compound; space group; functional; result; observed
Sc4P3Se; Cmmm; r2SCAN meta-GGA; "plasma energy 4.0 eV; root mean square Fermi speed 0.71 ×10⁶ m/s; coupling weighted logarithmic mean phonon energy 27 meV; coupling weighted root mean square phonon energy 30 meV; lambda times mean square phonon energy 160 meV²; phonon energy below which half of lambda lies 28 meV"; -
SrAu2; Imma; PBEsol + spin-orbit coupling; "plasma energy 4.5 eV; root mean square Fermi speed 0.76 ×10⁶ m/s; coupling weighted logarithmic mean phonon energy 7.6 meV; coupling weighted root mean square phonon energy 9.4 meV; lambda times mean square phonon energy 21 meV²; phonon energy below which half of lambda lies 6.7 meV"; -
Er4Rh7Sb6; Im-3m; r2SCAN meta-GGA; "plasma energy 2.6 eV; root mean square Fermi speed 0.34 ×10⁶ m/s; states of both spins at Fermi level 0.46 per eV per atom; electron phonon coupling lambda 0.46; transport electron phonon coupling 0.48; phonon energy below which half of the transport coupling lies 12 meV"; -
TmZn12; I4/mmm; r2SCAN meta-GGA; "plasma energy (a) 5.2 eV; plasma energy (c) 7.3 eV"; -
Sc4HfN4; R-3m; PBEsol + spin-orbit coupling; "plasma energy 3.8 eV; root mean square Fermi speed 0.44 ×10⁶ m/s; states of both spins at Fermi level 0.35 per eV per atom; electron phonon coupling lambda 0.34; transport electron phonon coupling 0.37; phonon energy below which half of the transport coupling lies 40 meV"; -
MnB; Cmcm; DFT (PBEsol); "plasma energy (carriers by spin, majority) 2.9 eV; states at Fermi level (carriers by spin, majority) 0.30 per eV per atom; electron phonon coupling lambda (carriers by spin, majority) 0.27; transport electron phonon coupling (carriers by spin, majority) 0.32; plasma energy (carriers by spin, minority) 3.2 eV; states at Fermi level (carriers by spin, minority) 0.26 per eV per atom"; -
ZrB12; Fm-3m; r2SCAN meta-GGA; "plasma energy 6.6 eV; root mean square Fermi speed 1.18 ×10⁶ m/s; states of both spins at Fermi level 0.09 per eV per atom; electron phonon coupling lambda 0.70; transport electron phonon coupling 0.85; phonon energy below which half of the transport coupling lies 13 meV"; plasma energy = 5.5 eV (25 K, fit to reflectivity and ellipsometry)
NaAg2; Fd-3m; r2SCAN meta-GGA; "plasma energy 6.1 eV; root mean square Fermi speed 1.04 ×10⁶ m/s; coupling weighted logarithmic mean phonon energy 9.4 meV; coupling weighted root mean square phonon energy 12 meV; lambda times mean square phonon energy 28 meV²; phonon energy below which half of lambda lies 9.3 meV"; -